Simulation summary

Q: What does HSEsol give for trigonal Cs2PbF6 (P-3m1, #164)?
A: The calculated electronic band gap is 6.02 eV.

Q: What does r²SCAN+U give for tetragonal Sr3Ta2V2O12 (P4/mmm, #123)?
A: The maximum on-site magnetic moment is 0.85 Bohr magnetons, the saturation magnetization is 0.10 T, the magnitude of the spin polarization at the Fermi level is 100 % and the E(lowest non-FM order) − E(FM) is 23 meV per magnetic atom.

Q: What does HSE06 give for tetragonal K2TlTaS4 (I-42m, #121)?
A: The calculated electronic band gap is 3.33 eV.

Q: What does r²SCAN give for tetragonal PdTa2O6 (P42/mnm, #136)?
A: The E_f is -2.45 eV per atom.

Q: What does r²SCAN give for monoclinic KMo2Cl4F3 (C2, #5)?
A: The transport spin polarization for the optimal current direction is 0.0 %, the maximal altermagnetic spin-splitting energy is 0.00 eV, the avg. altermagnetic splitting ΔE_avg is 0.000 eV and the energy gain of the most stable altermagnetic configuration over the lowest non-altermagnetic one is -0.3 meV per magnetic atom.

Task: estimate the r²SCAN result for FeReF7 (Cm).
Answer: r2SCAN saturation magnetization μ_0M_s 0.18 T

Task: estimate the r²SCAN+U result for LiCoGeO4 (Imma).
Answer: E_f -1.84 eV per atom

Q: What does GW (G0W0 from r²SCAN) give for Ac2TiSeS4 (P21) (start: r²SCAN)?
A: The calculated electronic band gap is 1.08 eV.

Task: estimate the r²SCAN result for triclinic ZnTh2HfP2N8 (P1, #1).
Answer: calculated minimum direct energy gap 2.51 eV

Q: What does HSEsol give for tetragonal ordered MgTe0.5S0.5 (I-42d, #122)?
A: The total magnetic moment per atom is 0.00 Bohr magnetons per atom.

Q: What does PBE give for orthorhombic NaPd2B2 (Fddd, #70)?
A: The volume is 15.0 Å³/atom.

Q: What does PBE give for 15R-SiC (R3m)?
A: The energy above the lowest-energy combination of other phases is 2 meV/atom.

Task: estimate the rev-vdW-DF2 result for Ge2H3I3 (P1).
Answer: total magnetic moment per atom 0.00 Bohr magnetons per atom

Q: What does r²SCAN give for orthorhombic Eu2TiN3H (Immm, #71)?
A: The total magnetic moment per atom is 1.71 Bohr magnetons per atom.

Q: What does r²SCAN give for monoclinic Ca2AlCl7 (C2, #5)?
A: The volume is 28.1 Å³/atom.

Task: estimate the r²SCAN+rVV10 result for orthorhombic LaO(O3) (Pcca, #54).
Answer: volume 13.8 Å³/atom

Task: estimate the r²SCAN result for cubic RaSrCrTaO6 (F-43m, #216).
Answer: maximum on-site magnetic moment 2.40 Bohr magnetons, saturation magnetization 0.00 T and E(lowest non-FM order) − E(FM) -23.2 meV per magnetic atom

Task: estimate the r²SCAN+U result for cubic ZnNi4GeO8 (F-43m, #216).
Answer: ρ 5.95 g cm⁻³, energy above the lowest-energy combination of other phases 54 meV/atom and density of states at the Fermi energy 0.48 per eV per atom

Q: What does G0W0 from r²SCAN give for palmierite-type Ba3Nb2O8 (start: r²SCAN)?
A: The lowest direct r2SCAN+G0W0 bandgap is 6.71 eV and the E_g,dir − E_g (G0W0 on r2SCAN) is 0.09 eV.

Task: estimate the HSE06 result for cubic Rb2CuScF6 (Fm-3m, #225).
Answer: calculated electronic band gap 3.85 eV

Q: What does PBE give for lanarkite-type Pb2MoO5?
A: The ρ is 6.57 g cm⁻³, the energy above the lowest-energy combination of other phases is -20 meV/atom and the E_coh is 5.15 eV per atom.
As measured, it has a density of 7.1 g/cm³ (single crystal).

Q: What does r²SCAN give for tetragonal YNiSi (P4/nmm, #129)?
A: The total magnetic moment per atom is 0.00 Bohr magnetons per atom.

Task: estimate the PBE result for cubic BiSF (P213, #198).
Answer: total magnetic moment per atom 0.00 Bohr magnetons per atom

Q: What does r²SCAN+D4 give for P4TeS4 (P-1)?
A: The volume is 26.4 Å³/atom.

Q: What does r²SCAN give for orthorhombic BeSiC (Cmcm, #63)?
A: The E_f is 0.04 eV per atom.

Q: What does r²SCAN give for monoclinic Mg2InO2(BO3) (Pm, #6)?
A: The volume is 10.4 Å³/atom.

Q: What does r²SCAN give for rhombohedral TlReF6 (R-3m, #166)?
A: The volume is 16.5 Å³/atom.

Q: What does r²SCAN give for monoclinic Sr2(CN2)Br2 (C2/m, #12)?
A: The ρ is 3.86 g cm⁻³, the energy above the lowest-energy combination of other phases is -35 meV/atom and the E_coh is 4.98 eV per atom.

Task: estimate the r²SCAN+D3 result for orthorhombic PSF3 (Pnma, #62).
Answer: lattice energy (E_latt) 34.4 kJ mol⁻¹

Q: What does r²SCANh give for BaFeO4 (Pnma)?
A: The volume is 15.1 Å³/atom.
Experimentally, it has a volume of 15.08 Å³/atom (diffraction).

Task: estimate the r²SCAN result for monoclinic SrNiMnO4 (P21/m, #11).
Answer: E_f -2.16 eV per atom

Task: estimate the HSE06 result for Li2BeSnSe4 (Pc).
Answer: calculated electronic band gap 2.73 eV